Computed values

With PBEsol, we obtain for rhombohedral Al₂PAs(112̄0) surface (space group R3m, rhombohedral) (13.8 Å thin film) an ionization potential of 5.49 eV.
With PBEsol, we obtain for the (010) surface of Al3PAsSb (space group Cm) (4.1 Å film) an ionization potential of 5.57 eV.
With r2SCAN+D3(BJ)-ATM, we obtain for monoclinic TaNbO₅(010) surface (space group P2₁/m, monoclinic) (9.6 Å thin film) an ionization potential of 6.45 eV.
Calculations on CuPt-ordered InAlP₂(112̄0) surface (8.1 Å thin film) with HSE06 yield an ionization potential of 5.96 eV.
With PBEsol, we obtain for a (001) film of ZnWO4 (about 7 Å thick) an ionization potential of 7.63 eV.
Calculations on alpha-quartz SiO₂(0001) surface (space group P3₁21, trigonal) (5.5 Å thin film) with PBEsol yield an ionization potential of 8.32 eV. In experiments on SiO2 (amorphous), the ionisation energy is 9.4 eV.
With PBE+D3(BJ), we obtain for the (010) surface of InAlB2Sb4 (space group Cm) (10.1 Å film) an ionization potential of 4.49 eV.
Calculations on the (001) surface of ZrGeO4 (space group I41/a) (10.5 Å film) with PBE yield an ionization potential of 7.48 eV.
With rev-vdW-DF2, we obtain for a nanosheet of rhombohedral GeSe (2-layer stack) (remark: doubtful) an ionization potential of 5.73 eV. In the lab, GeSe (orthorhombic (GeS-type, Pnma)) shows an ionisation energy of 5.47 eV (photoemission).
With HSE06@PBE, we obtain for a nanosheet of rhombohedral Ga₂SeS (space group R3m, rhombohedral) (2-layer stack) (remark: doubtful) an ionization potential of 6.40 eV.
Calculations on a nanosheet of trigonal HfSSe (space group P3m1, trigonal) (2-layer stack) with PBE0@PBE yield an ionization potential of 6.50 eV.
With PBE, we obtain for the (11-20) surface of InAl4Sb5 (space group R3m) (6.7 Å film) an ionization potential of 4.84 eV.
With r2SCAN, we obtain for chalcopyrite MgGeAs₂(110) surface (8.4 Å thin film) an ionization potential of 5.42 eV.
With AM05, we obtain for a sheet of MoS2 an ionization potential of 5.90 eV.
Calculations on the (11-20) surface of In2NAs (space group P3m1) (7.7 Å film) with revPBE yield an ionization potential of 4.69 eV.
With PBEsol, we obtain for the (110) surface of NaLaS2 (space group I41/amd) (8.1 Å film) an ionization potential of 4.73 eV.
Calculations on cubic TlI(001) surface (space group Fm3̄m, cubic) (14.2 Å thin film) with PBE yield an ionization potential of 5.36 eV. As measured, TlI (Cmcm) has an ionisation energy of 5.6 eV (photoelectric emission).
With HSEsol, we obtain for rhombohedral Y₂GaInN₄(112̄0) surface (space group R3̄m, rhombohedral) (8.4 Å thin film) an ionization potential of 4.28 eV.
Calculations on a nanosheet of monoclinic Hf₂S₃Se (space group Cm, monoclinic) (2-layer stack) with r2SCAN+D3(BJ) yield an ionization potential of 6.34 eV.
With PBE+D4, we obtain for the (11-20) surface of wurtzite InN (space group P63mc) (5.3 Å film) an ionization potential of 5.17 eV.
With HSE06@PBE, we obtain for the (100) surface of HfO2 (space group P42/nmc) (3.5 Å film) an ionization potential of 7.21 eV.
With HSE06, we obtain for an arsenic-on-tellurium substitution in a sheet of Al₂TeSe (1 out of 9) (remark: doubtful) an ionization potential of 5.67 eV.
With PBE, we obtain for cubic SnS₂(001) surface (space group Fd3̄m, cubic) (5.2 Å thin film) an ionization potential of 5.88 eV. As measured, SnS2 (2H polytype, hexagonal layered, P-3m1) has an ionisation energy of 6.44 eV (single crystal, (001) face, 300 K, XPS valence band and secondary electron cut-off).
Calculations on orthorhombic MgCd₂S₃(010) surface (space group Imm2, orthorhombic) (18.4 Å thin film) with SCAN yield an ionization potential of 6.56 eV.